{"formula": "Ta(110) with 1/4 ML of substitutional Si in the topmost layer", "xc": "r2SCAN+rVV10", "remark": "the added element's arrangement is assumed", "work function [eV]": 4.42}
{"formula": "RuSi", "sg": "Pm-3m", "case": "(111) surface, outer planes as cut: Ru/Si/Ru/Si at depths of 0.0/0.8/1.7/2.5 Å", "xc": "rev-vdW-DF2", "remark": "not checked against measurements", "work function [eV]": 4.73}
{"formula": "cubic Al (aluminum)", "sg": "Fm-3m, #225", "case": "(501) facet, off-cut from (100), not reconstructed", "experiment": "Al (Fm-3m): work function = 4.08 eV (approximate, electrode metal)", "xc": "RPBE on rescaled PBEsol geometries", "remark": "not checked against measurements", "work function [eV]": 4.15}
{"formula": "Pt2Si", "sg": "I4/mmm", "case": "(103) surface, outer planes as cut: Pt/Si/Pt/Pt at depths of 0.0/0.4/0.9/1.8 Å, axes: 4.0 × 4.0 × 6.0 Å", "experiment": "Pt2Si (I4/mmm): work function = 5.17 eV (photoemission in ultrahigh vacuum)", "xc": "optB88-vdW//rev-vdW-DF2", "remark": "not checked against measurements", "work function [eV]": 5.29}
{"formula": "cubic Rh (rhodium)", "sg": "Fm-3m, #225", "case": "(775) facet, off-cut from (111), not reconstructed", "experiment": "Rh (fcc, Fm-3m): work function = 4.68 eV (thermal work function)", "xc": "DFT-PBEsol", "remark": "not checked against measurements", "work function [eV]": 5.10}
{"formula": "TiSi", "sg": "Pnma", "case": "(110) surface, outer planes as cut: Ti/Si/Si/Ti at depths of 0.0/0.4/0.7/1.1 Å, axes: 6.5 × 3.6 × 5.0 Å", "xc": "optB88-vdW//rev-vdW-DF2", "remark": "not checked against measurements", "work function [eV]": 4.26}
{"formula": "TiN", "sg": "Fm-3m", "case": "(553) surface, unreconstructed, vicinal to N-ended (111), lowest-energy edge termination in PBEsol at midway chemical potentials, whose least coordinated atom is N with 3 neighbours, with 0.67 fewer N atoms per period than the crystal and its terraces would have", "experiment": "TiN (Fm-3m): work function = 4.7 eV", "xc": "RPBE on rescaled PBEsol geometries", "remark": "not checked against measurements", "work function [eV]": 5.12}
{"formula": "hexagonal VSi2 (vanadium disilicide)", "sg": "P6222, #180", "case": "(10-13) facet, outer planes as cut: V2/Si/Si2/V at depths of 0.0/0.3/0.6/0.9 Å", "experiment": "VSi2 (P6422): work function = 4.63 eV (photoemission in ultrahigh vacuum)", "xc": "RPBE//rev-vdW-DF2", "remark": "not checked against measurements", "work function [eV]": 3.64}
{"formula": "tetragonal VAl3 (vanadium trialuminide)", "sg": "I4/mmm, #139", "case": "(103) facet, outer planes as cut: Al/Al/V/Al at depths of 0.0/0.6/1.1/1.7 Å, axes: 3.8 × 3.8 × 8.3 Å", "xc": "optB88-vdW//rev-vdW-DF2", "remark": "not checked against measurements", "work function [eV]": 4.49}
{"formula": "Ir(111) with 1/4 ML of substitutional Cr in the topmost layer", "xc": "RPBE", "remark": "the added element's arrangement is assumed", "work function [eV]": 5.16}
{"formula": "Ni2Al3", "sg": "P-3m1", "case": "(10-12) surface, outer planes as cut: Al/AlNi/AlNi/Al at depths of 0.0/0.7/1.3/2.0 Å, axes: 4.0 × 4.0 × 4.9 Å", "xc": "RPBE//rev-vdW-DF2", "remark": "not checked against measurements", "work function [eV]": 4.13}
{"formula": "hexagonal Ru (ruthenium)", "sg": "P63/mmc, #194", "case": "(2-1-10) facet, unreconstructed stepped surface, (10-10) terraces with closely spaced top two planes, PBEsol minimum-energy edge termination with 7-fold coordinated Ru as its least coordinated atom", "experiment": "Ru (hcp, P63/mmc): work function = 4.71 eV (298 K)", "xc": "DFT-PBEsol", "remark": "not checked against measurements", "work function [eV]": 4.51}
{"formula": "orthorhombic Rh2Si", "sg": "Pnma, #62", "case": "(111) facet, outer planes as cut: Rh/Rh/Si/Si at depths of 0.0/0.2/0.8/1.0 Å, axes: 5.5 × 3.9 × 7.4 Å", "xc": "r2SCAN+rVV10//rev-vdW-DF2", "remark": "not checked against measurements", "work function [eV]": 4.43}
{"formula": "orthorhombic HfSi (hafnium monosilicide)", "sg": "Pnma, #62", "case": "(201) facet, outer planes as cut: HfSi/Hf/Hf/HfSi at depths of 0.0/0.6/0.7/1.3 Å, axes: 6.9 × 3.8 × 5.2 Å", "xc": "optB88-vdW//rev-vdW-DF2", "remark": "not checked against measurements", "work function [eV]": 4.23}
{"formula": "cubic NiAl (nickel monoaluminide)", "sg": "Pm-3m, #221", "case": "(401) facet, off-axis (100) (Al termination), non-reconstructed, step termination of lowest PBEsol energy at midpoint μ, min. coordination 8 at Al, aluminum deficiency of 0.5 atoms/period after accounting for bulk and terraces", "experiment": "NiAl (CsCl structure (B2), Pm-3m): work function = 4.81 eV ((110) face, photoemission low-energy cutoff)", "xc": "LDA on rescaled PBEsol geometries", "remark": "not checked against measurements", "work function [eV]": 4.32}
{"formula": "tetragonal MoSi2 (molybdenum disilicide)", "sg": "I4/mmm, #139", "case": "(102) facet, outer planes as cut: Si/Si/Mo/Si at depths of 0.0/0.4/0.8/1.2 Å, axes: 3.2 × 3.2 × 7.9 Å", "experiment": "MoSi2 (I4/mmm): work function = 4.5 eV (approximate mid-value of reported values)", "xc": "rev-vdW-DF2", "remark": "not checked against measurements", "work function [eV]": 5.19}
{"formula": "orthorhombic ZrSi2 (zirconium disilicide)", "sg": "Cmcm, #63", "case": "(100) facet, axes: 3.7 × 14.8 × 3.7 Å", "experiment": "ZrSi2 (Cmcm): work function = 3.9 eV", "xc": "r2SCAN+rVV10//rev-vdW-DF2", "remark": "not checked against measurements", "work function [eV]": 4.47}
{"formula": "cubic AlPd", "sg": "P213, #198", "case": "(201) facet, outer planes as cut: Pd/Pd/Pd/Al at depths of 0.0/0.4/0.6/0.8 Å", "xc": "RPBE//rev-vdW-DF2", "remark": "not checked against measurements", "work function [eV]": 4.10}
{"formula": "tetragonal CuAl2 (copper dialuminide)", "sg": "I4/mcm, #140", "case": "(110) facet, outer planes as cut: Al/Al2/Al/Cu2 at depths of 0.0/1.4/2.7/3.5 Å, axes: 6.0 × 6.0 × 4.9 Å", "xc": "RPBE//rev-vdW-DF2", "remark": "not checked against measurements", "work function [eV]": 4.15}
{"formula": "tetragonal Al3Ta (tantalum trialuminide)", "sg": "I4/mmm, #139", "case": "(100) facet, axes: 3.8 × 3.8 × 8.6 Å", "experiment": "Al3Ta (phase not stated): work function = 3 eV (1500 K, approximate)", "xc": "optB88-vdW//rev-vdW-DF2", "remark": "not checked against measurements", "work function [eV]": 4.53}
{"formula": "W(110) under 3% of biaxial compression", "xc": "DFT-PBEsol", "work function [eV]": 5.03}
{"formula": "Mo(110) with W in a quarter of its top layer", "xc": "RPBE", "remark": "the added element's arrangement is assumed", "work function [eV]": 4.50}
{"formula": "WSi2 (tungsten disilicide)", "case": "(110) facet, C11b structure, unreconstructed", "xc": "RPBE on rescaled PBEsol geometries", "remark": "not checked against measurements", "work function [eV]": 4.17}
{"formula": "NiSi2", "sg": "Fm-3m", "case": "(111) surface, fluorite-type structure, 15.5 Å slab, relaxed in the 1×1 cell, cut between atomic planes 1.55 Å apart, with Si outermost on both sides", "experiment": "NiSi2 (Fm-3m): work function = 5.03 eV", "xc": "DFT-r2SCAN", "work function [eV]": 4.67}
{"formula": "hexagonal Ti (titanium)", "sg": "P63/mmc, #194", "case": "(0001) facet, no reconstruction", "experiment": "Ti (hcp, P63/mmc): work function = 4.45 eV ((0001) face)", "xc": "RPBE on rescaled PBEsol geometries", "remark": "not checked against measurements", "work function [eV]": 4.27}
{"formula": "TaSi2", "sg": "P6422", "case": "(10-11) surface, outer planes as cut: Ta/TaSi/Si/Si at depths of 0.0/0.6/1.1/1.7 Å", "experiment": "TaSi2 (P6222): work function = 4.71 eV (298 K)", "xc": "r2SCAN+rVV10//rev-vdW-DF2", "remark": "not checked against measurements", "work function [eV]": 3.79}
{"formula": "orthorhombic Ni2Si (dinickel silicide)", "sg": "Pnma, #62", "case": "(012) facet, outer planes as cut: Ni/Ni/Ni/Ni at depths of 0.0/0.1/0.5/0.6 Å, axes: 5.0 × 3.7 × 7.0 Å", "experiment": "Ni2Si (Pnma): work function = 4.79 eV (polycrystal)", "xc": "optB88-vdW//rev-vdW-DF2", "remark": "not checked against measurements", "work function [eV]": 4.94}
{"formula": "orthorhombic IrSi (iridium monosilicide)", "sg": "Pnma, #62", "case": "(101) facet, outer planes as cut: Ir2/Ir2/Si/Si at depths of 0.0/1.7/1.9/2.5 Å, axes: 5.6 × 3.3 × 6.3 Å", "experiment": "IrSi (Pnma): work function = 5.08 eV (photoemission in UHV)", "xc": "optB88-vdW//rev-vdW-DF2", "remark": "not checked against measurements", "work function [eV]": 5.13}
{"formula": "hexagonal Ti5Si3 (pentatitanium trisilicide)", "sg": "P63/mcm, #193", "case": "(10-10) facet, outer planes as cut: Si2/Ti2/Ti2/Ti2Si2 at depths of 0.0/0.4/0.9/2.5 Å", "experiment": "Ti5Si3 (P63/mcm): work function = 3.71 eV", "xc": "r2SCAN+rVV10//rev-vdW-DF2", "remark": "not checked against measurements", "work function [eV]": 4.67}
{"formula": "WAl5", "sg": "P6322", "case": "(10-11) surface, outer planes as cut: Al/Al/Al/W at depths of 0.0/0.3/0.7/1.0 Å", "xc": "r2SCAN+rVV10//rev-vdW-DF2", "remark": "not checked against measurements; the surface reconstructs far from this termination", "work function [eV]": 4.38}
{"formula": "cubic CoSi2 (cobalt disilicide)", "sg": "Fm-3m, #225", "case": "(311) facet, outer planes as cut: Si/Si/Co/Si at depths of 0.0/0.8/1.2/1.6 Å", "experiment": "CoSi2 (Fm-3m): work function = 4.4 eV", "xc": "r2SCAN+rVV10//rev-vdW-DF2", "remark": "not checked against measurements", "work function [eV]": 4.84}
{"formula": "cubic RhAl (rhodium aluminide)", "sg": "Pm-3m, #221", "case": "(211) facet", "xc": "rev-vdW-DF2", "remark": "not checked against measurements", "work function [eV]": 4.64}